DFT results

Q: What does GW (G0W0@PBE) give for GaAl2N3 in Immm?
A: The calculated band-gap energy is 3.82 eV.
In experiments on GaAl2N3 (alloy, P63mc), the band gap is 4.87 eV (film, optical transmittance and reflectance).

Q: What does revPBE give for Ge₃SiO₈ in P2/m, no. 10?
A: The calculated lowest direct bandgap is 2.280 eV.

Task: estimate the PBEsol result for WTiS₂Te₂ in P3m1, no. 156.
Answer: electronic density of states near the Fermi level (within about 0.2 eV) 0.430 states/eV per atom

Q: What does PBE give for NbNi₃Li₂O₈ in P6₃mc, no. 186 (-1.5% isotropic strain within the (0001) plane)?
A: The largest local magnetic moment (spin contribution) is 0.723 μ_B, the E(ε) − E(0) is 3.772 meV/atom and the average in-plane stress (tensile positive) is -3.938 GPa.

Task: estimate the LDA result for Zr₂PbSrO₆ in Pmm2, no. 25 (-1.6% isotropic strain within the (010) plane) (remark: doubtful).
Answer: electron effective mass m* 1.27 mₑ

Task: estimate the PBE result for B₆P (boron subphosphide) in R3̄m, no. 166 (under uniaxial strain of +0.5% in the [0001] direction).
Answer: length of lattice vector a 5.989 Å, lattice parameter c 11.91 Å, crystallographic density Dx 2.581 g/cm^3, mean nearest-neighbour (NN) spacing 1.771 Å, smallest first-neighbour distance of boron 1.745 Å and longest center-to-vertex distance in the B coordination polyhedron 1.916 Å
Experimentally, unstrained B6P (rhombohedral, R-3m) has a = 5.992, c = 11.861 Å (ceramic, hexagonal setting, powder X-ray diffraction) and a density of 2.6 g/cm³.

Q: What does r2SCAN+rVV10 give for GeBi2Se2Te2 in R3m (remark: doubtful: it includes the strain energy of another functional's geometry)?
A: The formation energy per atom is -0.01 eV/atom.

Task: estimate the CHGNet 0.3.0+D3(BJ) (machine-learned potential) result for AlInN₂ in P3m1, no. 156 (-0.8% isotropic strain within the (0001) plane).
Answer: lowest q = 0 optical phonon frequency ν_opt (minus sign if imaginary) 109.6 cm⁻¹

Task: estimate the PET-OMat-S (machine-learned potential) result for Mg2Zn3S4Se in R3m (+4.5% uniaxial strain along [11-20]).
Answer: E(ε) − E(0) 8.764 meV/atom and uniaxial stress σ (positive in tension) 2.775 GPa

Task: estimate the r2SCAN+rVV10 result for VMoSTe₃ in P3m1, no. 156 (remark: doubtful: it includes the strain energy of another functional's geometry).
Answer: formation energy per atom -0.49 eV/atom

Q: What does MACE-MPA-0 (machine-learned potential) give for PdSe (palladium(II) selenide) in P6₃/mmc, no. 194?
A: The formation energy per atom is -0.26 eV/atom.

Q: What does HSE06 give for CsCuCl3 in C2221 (+1% biaxial strain in the (001) plane, other dimensions held)?
A: The calculated band-gap energy is 0.74 eV.
When CsCuCl3 (perovskite) is measured, the optical gap is 2.2 eV (film, direct, UV-Vis Tauc plot).

Q: What does PBEsol give for BiInCs₂Cl₆ in P4/mmm, no. 123 (at the lattice parameters of Cs₂AuBiCl₆)?
A: The mean nearest-neighbour (NN) spacing is 2.871 Å and the average of the 6 shortest interatomic distances from the In site is 2.713 Å.

Q: What does PET-MAD-S 1.6 (machine-learned potential) give for W2MoO9 in Cmmm?
A: The volume per atom is 14.9 Å³/atom.

Task: estimate the PBE0@PBE result for Zn₂CdSeTe₂ in Cm, no. 8 (-1.2% isotropic strain within the (010) plane).
Answer: calculated band-gap energy 2.33 eV

Q: What does MACE-MPA-0 (machine-learned potential) give for RuAg in P6̄m2, no. 187?
A: The volume per atom is 15.7 Å³/atom.

Task: estimate the PW91 result for B1 scandium monosulfide.
Answer: electronic density of states near the Fermi level (within about 0.2 eV) 0.537 states/eV per atom and avg. Fermi velocity vF 7.195 10⁵ m/s

Task: estimate the revTPSS result for Ru₂SrBaO₆ in Imm2, no. 44 (remark: doubtful: it includes the strain energy of another functional's geometry).
Answer: formation energy per atom -1.76 eV/atom

Q: What does SevenNet-l3i5 (machine-learned potential) give for AlGa₂InO₆ in Cm, no. 8?
A: The volume per atom is 11.5 Å³/atom.

Task: estimate the PBE0@PBE result for SnSi₃C₄ in P4̄3m, no. 215 (under uniaxial strain of +0.5% in the [111] direction).
Answer: calculated lowest direct bandgap 3.133 eV

Task: estimate the SevenNet-0 (machine-learned potential) result for NaCl-type gadolinium monosulfide (-1.5% isotropic strain within the (112̄0) plane).
Answer: volume per atom 21.7 Å³/atom

Task: estimate the HSE06@PBE result for In3Al5P8 in P3m1.
Answer: calculated lowest direct bandgap 2.108 eV

Task: estimate the PBE result for Ga₃LaTe₄ in I422, no. 97.
Answer: formation energy per atom -0.57 eV/atom

Task: estimate the PBE+D3(BJ) result for InGaAl2Sb4 in P-4m2 (+2% uniaxial strain along [110]) (remark: doubtful: the gap is so narrow that the bands may be inverted).
Answer: hole effective mass (harmonic mean over directions) 0.045 mₑ